Simulation summary

Task: estimate the r2SCAN meta-GGA result for rhombohedral CoPdSi₄ [R-3m, rhombohedral] (-2% uniaxial deformation along [0001]) (remark: doubtful: the average over energy may be far from the value at the Fermi level itself, and can even change the other way).
Answer: near-Fermi-level density of states (DOS, window half-width ≈ 0.4 eV) 0.204 states/eV per atom

Task: estimate the DFT (PBE) result for tetragonal Fe₂Ni [I4/mmm, tetragonal] (remark: doubtful).
Answer: spin polarization around the Fermi energy -39.76 %

Task: estimate the DFT (PBEsol) result for rhombohedral Ca₃CdIn₃Pb [R-3m, rhombohedral] (lattice parameters set to Ca₃La₃CdPb values).
Answer: mean nearest-neighbour (NN) spacing 3.476 Å and average nearest-neighbor distance at the 12-coordinate In site 3.538 Å

Task: estimate the r2SCAN meta-GGA result for orthorhombic ordered TiSi₀.₅Sn₀.₅ [Pmmm, orthorhombic] (remark: doubtful).
Answer: ⟨vF⟩ 3.718 10⁵ m/s

Q: What does DFT (PBE) give for orthorhombic CoGa₉Ni₂Sm₂ [Cmcm, orthorhombic]?
A: The formation energy from the elements is -0.50 eV atom⁻¹.

Q: What does DFT (PBE) give for rhombohedral Ni₃Pd₄ [R-3m, rhombohedral] (FM state) (remark: doubtful: it includes the strain energy of another functional's geometry)?
A: The formation energy from the elements is 0.07 eV atom⁻¹.

Task: estimate the DFT (PBEsol) result for Na2MoO4 [Fd-3m] (+1% uniaxial strain along [001], other dimensions held) (remark: without LO-TO splitting).
Answer: top zone-centre optical mode 893 cm⁻¹
As measured, unstrained Na2MoO4 (cubic spinel, Fd-3m) has a highest zone-centre phonon of 888 cm⁻¹ (powder, 300 K, Raman spectroscopy).

Task: estimate the PET-OMat-S (machine-learned potential) result for rhombohedral MoNi [R-3m, rhombohedral].
Answer: formation energy from the elements 0.19 eV atom⁻¹

Task: estimate the r2SCAN meta-GGA result for trigonal tellurium [P3₁21, trigonal] (biaxial ε∥ = +1%, (0001) plane).
Answer: wavenumber of the lowest-lying optical phonon at the Brillouin zone centre (negative if imaginary) 80.27 cm⁻¹

Task: estimate the DFT (PBEsol) result for monoclinic NiPtV [C2/c, monoclinic] (biaxial ε∥ = -1.2%, (001) plane).
Answer: average volume per atom 12.4 Å^3/atom

Q: What does MACE-MPA-0 (machine-learned potential) give for orthorhombic NbO₄V [Cmmm, orthorhombic] (biaxial ε∥ = +2.25%, (001) plane) (remark: not the ground state)?
A: The strain energy is 8.996 meV per atom and the ⟨σ∥⟩ (tension positive) is 5.448 GPa.

Q: What does MACE-MPA-0 (machine-learned potential) give for tetragonal AgCuIn₈Mn₂ [P422, tetragonal]?
A: The wavenumber of the lowest-lying optical phonon at the Brillouin zone centre (negative if imaginary) is 40.87 cm⁻¹.

Q: What does r2SCAN+D3(BJ)-ATM give for HfSnO4 [Pmma] (-3% biaxial strain in the (100) plane)?
A: The calculated electronic band gap is 3.79 eV.

Q: What does r2SCAN+D3(BJ) give for orthorhombic Mo₂NbS₈W [Pmm2, orthorhombic] (biaxial ε∥ = -2%, (010) plane)?
A: The near-Fermi-level density of states (DOS, window half-width ≈ 0.4 eV) is 0.217 states/eV per atom, the strain energy is 13.28 meV per atom and the ⟨σ∥⟩ (tension positive) is -6.011 GPa.

Task: estimate the DFT-LDA result for monoclinic Ni₃PdSi₄ [Pm, monoclinic] (biaxial ε∥ = +3%, (001) plane).
Answer: a 5.364 Å, b 3.450 Å, cell length c 5.465 Å, mass per unit volume 6.484 g/cc, mean nearest-neighbour (NN) spacing 2.295 Å and min. Si–1NN distance 2.237 Å

Task: estimate the DFT (PBE) result for trigonal AsGaInSb [P3m1, trigonal] (biaxial ε∥ = -0.5%, (0001) plane).
Answer: average volume per atom 29.8 Å^3/atom